First-principles data

| Compound | Symmetry | Case | Method | Remark | Result | experimental value |
|---|---|---|---|---|---|---|
| KCaNb2O6 | Cmmm, orthorhombic | - | SevenNet-0 (machine-learned potential) | - | wavenumber of the lowest-lying optical phonon at the Brillouin zone centre (negative if imaginary) -84.42 cm-1 | - |
| Ga5AlN2Sb4 | P3m1, trigonal | - | TASK | - | DOS within ~0.4 eV of EF 0.103 states/eV per atom | - |
| KHgCl3 | Pm-3m, cubic | - | DFT (PBEsol) | - | ΔHf -1.16 eV atom⁻¹ | KHgCl3 (phase not stated): formation enthalpy = -671.1 kJ/mol, or -1.391 eV/atom |
| Mn2CoPt2Ni | P4mm, tetragonal | - | MACE-MPA-0 (machine-learned potential) | not the ground state | mean atomic volume 13.8 A^3/atom | - |
| PdNi2Al | P4/mmm | - | r2SCAN meta-GGA | - | net magnetization 0.21 μB per atom | - |
| Cs3Rb2CuSbP | R3m, rhombohedral | - | PBEsol+D3(BJ) | - | electron band mass 0.20 m0 | - |
| Y3Co7Pt2 | R-3m, rhombohedral | - | HSE06 hybrid DFT | - | DOS within ~0.4 eV of EF 0.348 states/eV per atom; near-EF spin polarization 2.86 %; largest atomic spin magnetic moment 2.104 Bohr magnetons | - |
| Sc6ZnSe2 | P-62m, hexagonal | - | OFR2 | - | DOS within ~0.2 eV of EF 1.235 states/eV per atom | - |
| Ti4VGa3 | I4/mmm, tetragonal | - | r2SCAN meta-GGA | - | bulk modulus B0 136 GPa | - |
| C2N4O4Te3 | C2/c | +1% uniaxial strain along [100] | HSE06+D3 | - | mean atomic volume 18.9 A^3/atom | - |
| Mg2HgZnS4 | I-42m | +0.75% shear strain between [100] and [001] | r2SCAN meta-GGA | - | hole effective mass mh* harmonically averaged over directions 0.498 m0; E(ε) − E(0) 0.128 meV/atom; shearing stress (τ) 0.242 GPa | - |
| SnSi5C6 | R3, rhombohedral | uniaxial [0001] strain of -1% | HSE06@PBE | - | theoretical Eg^dir 3.667 eV | - |
| NiZrGeAs | P4/nmm, tetragonal | at a pressure of 8 GPa | DFT-LDA | doubtful: the average over energy may be far from the value at the Fermi level itself, and can even change the other way | DOS within ~0.2 eV of EF 0.774 states/eV per atom | - |
| AgCNS | C2/c | - | HSE06 hybrid DFT | - | theoretical band gap 3.53 eV | AgCNS (C2/c): band gap = 3.4 eV (powder, nanostructure, diffuse reflectance) |
| InVO4 | I41/a, tetragonal | - | DFT (PBEsol) | - | ΔHf -2.08 eV atom⁻¹ | - |
| Co3Ga2SnGe | C2/c | no spin | HSE06 hybrid DFT | - | DOS within ~0.4 eV of EF 0.360 states/eV per atom | - |
| Ni2TeSe3 | C2/m, monoclinic | - | rev-vdW-DF2 | - | mean atomic volume 19.1 A^3/atom | - |
| LiICl2 | P63/mmc, hexagonal | - | SOGGA11 | - | hole effective mass mh* harmonically averaged over directions 2.260 m0 | - |
| LuZnPO | R-3m | +2.4% uniaxial strain along [0001], other dimensions held | HSE06 hybrid DFT | - | theoretical Eg^dir 1.654 eV; E(ε) − E(0) 5.430 meV/atom; uniaxial stress σ (positive in tension) 4.434 GPa | - |
| Ta2TiMoSi4 | Pmm2, orthorhombic | +1% [010] uniaxial strain, lateral dimensions fixed | HSE06 hybrid DFT | - | DOS within ~0.2 eV of EF 0.299 states/eV per atom; E(ε) − E(0) 1.784 meV/atom; uniaxial stress σ (positive in tension) 3.665 GPa | - |
| LiNaBi2S4 | P2/m | - | DFT (PBEsol) | - | bulk modulus B0 45 GPa | - |
| Ni4Pd3In3 | P2/m | on the lattice of Ni4Cu3In3 | DFT (PBEsol) | - | bulk modulus B0 183 GPa | - |
| CaMg2Pt | Cmcm | - | DFT (PBEsol) | - | mean atomic volume 22.2 A^3/atom | - |
| CaCdC2O6 | R-3, rhombohedral | - | DFT (PBEsol) | - | strong-absorption edge at α = 10 × 10⁴ cm⁻¹ 4.975 eV; 589 nm reflectivity 8.430 %; refractive index at 589 nm 1.818; k (589 nm) 0.000; refractive index at 193 nm 2.249; k (193 nm) 0.666 | - |